Benchmark for C16H22O8 (P-1)

Volume
- calculated, PET-OMat-S+D3(BJ) (machine-learned potential): 9.214 Å³/atom
- calculated, rVV10: 9.019 Å³/atom
- calculated, MACE-MPA-0+D3(BJ) (machine-learned potential): 9.739 Å³/atom
- calculated, r2SCAN+D3(BJ): 9.022 Å³/atom
- calculated, HSE06+D3(BJ): 9.177 Å³/atom
- experiment: 9.77 Å³/atom (293 K, diffraction)